1. ErCrTeO₆ (space group P3̄1c): r2SCAN+U (remark: 4f levels left out) computed band gap Eg 3.19 eV
2. BaLaF5 (space group C2/c): HSE06 computed band gap Eg 9.31 eV
3. TlMgCl₃ (space group Pm3̄m): HSE06 computed band gap Eg 5.37 eV
4. Ge₂SeS₃ (space group C2): r2SCANh computed band gap Eg 3.26 eV
5. Ba₃Tm₂O₆ (space group C2/m): HSE06 (remark: 4f levels left out) computed band gap Eg 3.99 eV
6. MnIn2 (space group P4/mmm): r2SCAN computed band gap Eg 0.00 eV
7. K₃AgO₂ (space group Ibam): HSE06 computed band gap Eg 3.11 eV
8. Na₂TiS₃ (space group C2/m): HSE06 computed band gap Eg 2.09 eV
9. LiBaPdAl (space group P4/nmm): PBE computed band gap Eg 0.00 eV
10. RbAcSnO₄ (space group I4mm): r2SCANh computed band gap Eg 4.41 eV
11. Li₂Mg₅B₄N₈ (space group I222): HSE06 computed band gap Eg 3.85 eV
12. NaTl₂InF₆ (space group P3̄m1): PBE0 computed band gap Eg 6.18 eV
13. C₂SF₆ (space group P2₁/m): r2SCAN+D4 computed band gap Eg 5.33 eV
14. HgAlCrF5 (space group Imma): r2SCAN+U computed band gap Eg 2.31 eV
15. LiAsSe₂ (space group P2₁/c): r2SCAN computed band gap Eg 1.97 eV; vs expt.: LiAsSe2 (Cc): band gap 1.11 eV (powder)
16. Li₃Zn₂SbO₆ (space group C2/m): r2SCANh computed band gap Eg 4.41 eV
17. Rb₂SnBi₂ (space group Ibam): PBE computed band gap Eg 0.21 eV
18. AlP (space group Aem2): r2SCANh computed band gap Eg 2.90 eV; vs expt.: AlP (F-43m): band gap 2.45 eV (300 K, indirect absorption edge)
19. Tl₂PdBr₅Cl (space group I4mm): HSE06 computed band gap Eg 1.19 eV
20. BiCuOTe (space group P4/nmm): HSE06 computed band gap Eg 0.47 eV; vs expt.: band gap 0.4 eV (optical measurement)
21. SnBr₂ (space group Pnma): HSE06 computed band gap Eg 3.40 eV; vs expt.: band gap 3.4 eV (powder, 300 K, diffuse reflectance)
22. Tl₂SiSe₃ (space group P1̄): HSEsol computed band gap Eg 1.99 eV; vs expt.: Tl2SiSe3 (phase not stated): band gap 2.1 eV
23. HgI₂ (space group Cmc2₁): r2SCAN+D4 computed band gap Eg 2.28 eV; vs expt.: band gap 2.39 eV (β)
24. Mo2O5 (space group C2/c): r2SCAN+U computed band gap Eg 1.33 eV